Calculated properties

We ran AFQMC on the volume (with the RPA's size correction and r²SCAN's curve) on scheelite-type CaMoO4 in I41/a and found that its AFQMC bulk modulus is 79.1 GPa and its AFQMC atomic volume is 12.94 Å3/atom. Measurements on it find a bulk modulus of 81.92 GPa (293 K, adiabatic, Hill average from single-crystal elastic constants) and a volume of 12.99 Å³/atom (298 K, diffraction).

We ran AFQMC on the volume (with the RPA's size correction) on Cd3BeS4 in I-42m and found that its AFQMC bulk modulus is 72.2 GPa, its AFQMC atomic volume is 21.62 Å3/atom and its ΔV/V (AFQMC − DFT) is -2.0 %.